First-principles data

ordered Sr0.5Ca0.5O2 (space group C2) (+3% biaxial strain in the (001) plane, other dimensions held) was studied in r2SCAN-L, where its energy relative to the unstrained cell equals 12.57 meV/atom and its mean in-plane stress, positive in tension equals 5.295 GPa. Within r²SCAN, Nb2MoZn (space group P4/mmm) is found to have a phonon-limited resistivity at 300 K of 18 μΩ cm. gahnite (zinc aluminate) (-0.75% uniaxial strain along [111]) was studied in mBEEF, where its volume equals 9 Å³/atom. In experiments on unstrained ZnAl2O4 (Fd-3m), the volume is 9.46 Å³/atom (diffraction). ZrTi2PtO (space group I4/mcm) was studied in DFT-LDA, where its density of states within about 0.2 eV of the Fermi level equals 0.779 states/eV per atom. Within PET-MAD-S 1.6 (machine-learned potential), RbTlHfF6 (space group P312) is found to have an elastic constant C44 of 7.58 GPa, a Poisson's ratio (Hill average) of 0.334, a longitudinal speed of sound in a polycrystal of 2.361 km/s, a transverse speed of sound in a polycrystal of 1.179 km/s and an elastic Debye temperature of 142.7 K. ordered Ba0.5Sr0.5InO3 (space group Fm-3m) was studied in HSE, where its density of states within about 0.4 eV of the Fermi level equals 0.478 states/eV per atom, its shear modulus (Hill average) equals 52.40 GPa, its Young's modulus (Hill average) equals 137.6 GPa, its highest zone-centre vibration of the computed cell equals 669.8 cm⁻¹, its Poisson's ratio (Hill average) equals 0.313 and its longitudinal speed of sound in a polycrystal equals 5.514 km/s. Within HSE, YScGa2O4Se2 (space group I4mm) is found to have a calculated band gap of 1.9 eV. Hf2VSi2Ge (space group Cmmm) was studied in N12, where its formation energy equals -0.6 eV/atom. MgAc2O4 (space group I4/mmm) was studied in HSE, where its elastic constant C33 equals 251.4 GPa, its elastic constant C44 equals 81.71 GPa, its Poisson's ratio (Hill average) equals 0.257, its longitudinal speed of sound in a polycrystal equals 5.331 km/s, its transverse speed of sound in a polycrystal equals 3.047 km/s and its elastic Debye temperature equals 413.0 K. Within rev-vdW-DF2, LiSi2P3 (space group Imm2) (+1.5% shear strain between [001] and [100]) is found to have an energy relative to the unstrained cell of 0.599 meV/atom and a shear stress of 0.665 GPa. BiTeS2 (space group C2) was studied in HSE06+D3(BJ), where its calculated band gap equals 1.1 eV. Within r²SCAN, CsLaTeSe (space group R3m) is found to have a lowest optical phonon at the zone centre (negative if imaginary) of 49.63 cm⁻¹, a mean electronic relative permittivity of 5.159, a long-wavelength refractive index (mean over directions) of 2.271 and a birefringence (extraordinary less ordinary index) of -0.230. L12 VPt3 (-1% uniaxial strain along [111]) was studied in HSE (remark: without LO-TO splitting), where its highest zone-center phonon frequency equals 211 cm-1. Within HSEsol, La2NiCu3 (space group Pmm2) is found to have a density of states within about 0.2 eV of the Fermi level of 0.555 states/eV per atom. KTlInBr3 (space group Imm2) was studied in DFT-LDA, where its energy of mixing from KTl2Br3 and KIn2Br3 in the Immm structure equals 0.035 meV/atom. Ga4NPAs2 (space group P-42m) was studied in GFN1-xTB (tight binding), where its volume equals 21 Å³/atom.